{"compound": "(100)-oriented HfNi2B2 surface", "space_group": "I4/mmm", "system": "10.2 Å thin film", "method": "vdW-DF3-opt1", "remark": "doubtful: it includes the strain energy of another functional's geometry", "surface energy [J/m²]": 3.38}
{"compound": "BiSb2GaTe6", "space_group": "Cm", "system": "neutral Te vacancy (site 5 of 6), 30 atoms/cell", "method": "rVV10", "remark": "doubtful: the average over energy may be far from the value at the Fermi level itself, and can even change the other way", "density of states within about 0.4 eV of the Fermi level [states/eV per atom]": 0.322}
{"compound": "Mg2PbMnO6", "space_group": "R3", "system": "Li substituting for Mg (site 1 of 2), 1 of 8 replaced", "method": "HSE06", "remark": "doubtful: it includes the strain energy of another functional's geometry", "substitution energy [eV]": 4.45}
{"compound": "Ir3Pt", "space_group": "I4/mmm", "system": "Cu substituting for Pt, 1 in 8", "method": "HISS", "density of states within about 0.4 eV of the Fermi level [states/eV per atom]": 0.668}
{"compound": "(100)-oriented ScNbSi surface", "space_group": "I4/mmm", "system": "7.7 Å thin film", "method": "HISS", "density of states within about 0.2 eV of the Fermi level [states/eV per atom]": 0.802}
{"compound": "Hf2SiAsTe2", "space_group": "P-4m2", "method": "r²SCAN+D3(BJ)", "energy of formation [eV per atom]": -0.86}
{"compound": "(101)-oriented PtIn2 surface", "space_group": "I4/mcm", "system": "10.6 Å thin film", "method": "AM05", "remark": "doubtful", "density of states within about 0.2 eV of the Fermi level [states/eV per atom]": 0.460}
{"compound": "Pd4CuIn", "space_group": "C2/m", "method": "r2SCAN", "lattice constant a [Å]": 8.858, "lattice constant b [Å]": 3.814, "lattice constant c [Å]": 5.658}
{"compound": "SrCaSn", "system": "(110) slab, thickness ≈ 11 Å, Mg substituted for the outermost Ca", "method": "N12-SX", "computed band gap [eV]": 0.65}
{"compound": "(10-10)-oriented CaPtGe surface", "space_group": "P-62m", "system": "6.1 Å thin film", "method": "HSE06", "remark": "doubtful: it includes the strain energy of another functional's geometry", "surface energy [J/m²]": 0.94}
{"compound": "Ag4Hg2SeSI4", "space_group": "Cm", "method": "RS-DDH", "computed band gap [eV]": 2.38}
{"compound": "triclinic BiNbO4", "method": "r²SCAN+SOC", "computed widest gap near the Fermi level [eV]": 2.939, "computed gap between filled and empty levels [eV]": 2.939, "experiment": "band gap = 3.36 eV (powder, diffuse reflectance)"}
{"compound": "(11-20)-oriented V2Ru3Ge2 surface", "space_group": "R3m", "system": "10.4 Å thin film", "method": "HSE06", "remark": "doubtful: it includes the strain energy of another functional's geometry", "surface energy [J/m²]": 2.46}
{"compound": "Na4InRh3Se8", "space_group": "R-3m", "method": "PET-OMat-S (machine-learned potential)", "elastic constant C44 [GPa]": 18.16, "highest zone-centre vibration of the computed cell [cm⁻¹]": 225.4, "energy of mixing from NaRhSe2 and NaInSe2 in the R-3m structure [meV/atom]": 13.02, "Poisson's ratio (Hill average)": 0.283, "longitudinal speed of sound in a polycrystal [km/s]": 3.914, "transverse speed of sound in a polycrystal [km/s]": 2.154}
{"compound": "La4AgZn2Al", "space_group": "C2/m", "method": "r2SCAN", "lattice constant a [Å]": 9.265, "lattice constant b [Å]": 16.09, "lattice constant c [Å]": 9.264, "density [g/cm³]": 6.271, "mean distance to the nearest neighbour [Å]": 3.239, "β of the conventional cell [°]": 109.1}
{"compound": "In7P3As3Sb", "space_group": "Imm2", "system": "neutral Sb-on-P antisite (site 2 of 3), 28-atom cell, from the pure elements", "method": "r2SCAN", "defect formation energy [eV]": 0.45}